Computed values

- ScAl$_{3}$Se$_{6}$ (space group P$\bar{3}$1c, #163): DFT (r2SCAN) magnetization M 0.00 Bohr magnetons per atom
- Hg$_{3}$W$_{8}$Se$_{16}$(0001) slab (space group P$\bar{3}$m1, #164): r²SCAN+rVV10 surface energy 0.19 J/m^2
- V$_{13}$O$_{16}$ (space group Fmm2, #42): SCAN formation energy per atom -2.46 eV per atom
- Cs$_{8}$AuIn$_{8}$Ga$_{3}$ (space group R$\bar{3}$c, #167): DFT (r2SCAN) calculated electronic band gap 0.79 eV
- Be$_{2}$AsN$_{3}$ (space group Imm2, #44): hybrid DFT (HSE06) magnetization M 0.00 Bohr magnetons per atom
- siliceous ferrierite (silica) (space group Immm, #71): DFT (r2SCAN) formation energy per atom -3.00 eV per atom [expt.: SiO2 (cristobalite): formation enthalpy = -909.5 kJ/mol (298 K, marked uncertain)]
- V$_{2}$CP MAX phase: DFT (PBEsol) volume per atom 10.8 Å3/atom
- CaIn$_{4}$Pb$_{5}$ (space group P4/mmm, #123): DFT (r2SCAN) formation energy per atom -0.15 eV per atom
- Bi5In2O12 (space group C2/m): G0W0@r²SCAN Fermi-level band narrowing in r2SCAN-based single-shot GW -11 %, width of the occupied bands in r²SCAN-based single-shot GW 6.15 eV, Z(E$_{F}$) from r2SCAN-based G0W0 0.59
- Zn$_{3}$Se$_{2}$Cl$_{2}$ (space group P$\bar{4}$m2, #115): a calculation of effective masses (r²SCAN on HSE06's structure, without spin-orbit coupling) (remark: or more) hole effective mass in the heaviest direction 50 m_0
- ZnGaSbTe (space group R3m, #160): r²SCAN+rVV10 calculated direct gap E$_{g}$^dir 0.93 eV
- Y$_{7}$Ta$_{3}$O$_{18}$(10$\bar{1}$) slab (space group P$\bar{1}$, #2): DFT (r2SCAN) surface energy 1.35 J/m^2
- Fe2Si3 (space group Pbcn), no spin: DFT (r2SCAN) volumetric mass density 5.58 g/cm^3, cohesive energy E$_{c}$ 4.87 eV per atom
- InSiSe3 (space group R-3): hybrid DFT (HSE06) calculated electronic band gap 1.68 eV
- CuPt3O6 (space group C2/m): r²SCAN+U volume per atom 11.2 Å3/atom
- TaSb$_{3}$O$_{8}$(100) slab (space group P$\bar{1}$, #2): r²SCAN+rVV10 surface energy 0.73 J/m^2
- lithium iron arsenide (LiFeAs) (space group I$\bar{4}$m2, #119), double counting: fixed, bands: r2scan, kelvin: 600, wavelength: 5000: r²SCAN+DMFT at 600 K with no U on the anions and a fixed double counting PM-phase bandgap E$_{g}$ in the DMFT calculation of optical spectra 0.0 eV, DMFT-calculated reflectivity R at λ = 5000 nm 78 %, α$_{DMFT}$(λ = 5000 nm) 20.3 per μm, ratio of DMFT to DFT optical spectral weight up to 0.5 eV 47 %, DMFT solar absorptance of a flat surface 51 %, DMFT-calculated visible light transmission (VLT) through a 10 nm metal layer 48 %
- Y$_{5}$NbMo$_{2}$O$_{16}$ (space group P2/c, #13): DFT (r2SCAN) formation energy per atom -3.24 eV per atom
- TmGaAl (space group P$\bar{6}$m2, #187): r²SCAN with the coupling to phonons Sommerfeld constant γ from r2SCAN 3.20 mJ/(mol K²)
- B-V2O5 (space group C2/c): r²SCAN+rVV10 volume per atom 10.1 Å3/atom [expt.: V2O5 (Pmmn): volume = 12.91 Å³/atom (diffraction)]
- Zn$_{2}$GeP$_{2}$Te(001) slab (space group I$\bar{4}$m2, #119): r²SCAN+rVV10 surface energy 0.88 J/m^2
- LaFeGe$_{2}$O$_{7}$ (space group P2$_{1}$/c, #14): r²SCAN+U largest atomic magnetic moment 3.90 μ_B, saturation magnetisation μ_0M_s 0.00 T, energy of the lowest non-ferromagnetic order relative to the ferromagnetic state -5 meV per magnetic atom
- Zr$_{3}$N$_{12}$Te$_{4}$ (space group P4/nbm, #125), spin-unpolarized: DFT (r2SCAN) calculated direct gap E$_{g}$^dir 1.25 eV
- Pd$_{5}$Ag$_{2}$Au$_{5}$(113) slab (space group P$\bar{4}$m2, #115): DFT (r2SCAN) surface energy 1.20 J/m^2
- Cu$_{2}$HgO$_{4}$ (space group I4$_{1}$/a, #88), spin-unpolarized: r²SCAN+U formation energy per atom -0.54 eV per atom
- SrTa$_{3}$O$_{8}$ (space group Amm2, #38): DFT (r2SCAN) width of the transparency window above the lowest plasmon 2.28 eV, width of the spectral range with hyperbolic behavior 1.51 eV, chroma C* 17, lightness L* 43, a* (redness/greenness) 12, CIE b* 12
- boron monosulfide (BS) (space group C2/m, #12): hybrid DFT (HSE06) calculated direct gap E$_{g}$^dir 3.42 eV
- RuAs$_{4}$ (space group C2/m, #12): r²SCAN+rVV10 magnetization M 0.00 Bohr magnetons per atom
- Cs$_{4}$Hg$_{3}$Zn$_{3}$Ge$_{2}$Se$_{12}$ (space group C2, #5): Boltzmann equation in r²SCAN r2SCAN coherence fraction κ$_{C}$/(κ$_{P}$ + κ$_{C}$) at 300 K 52 %, max-to-min anisotropy ratio of the phonon thermal conductivity at 300 K from r²SCAN BTE calculations 1.45, r2SCAN BTE phonon thermal conductivity κ$_{ph}$ in the direction of poorest heat conduction at 300 K 0.21 W/m-K, mean fractional phonon linewidth ⟨Γ/ω⟩ at T = 300 K from r²SCAN 5.8 %, directionally averaged lattice thermal conductivity κ$_{L}$ at 300 K from the r2SCAN phonon BTE 0.27 W/m-K
- Ba4In2Se5 (space group R-3m): hybrid DFT (HSE06) calculated direct gap E$_{g}$^dir 1.95 eV
- CuTcO4 (space group P3121): r²SCAN+U compression modulus 8 GPa
- Cs$_{2}$AgNbTe$_{4}$ (space group Fddd, #70): r²SCAN+rVV10 magnetization M 0.00 Bohr magnetons per atom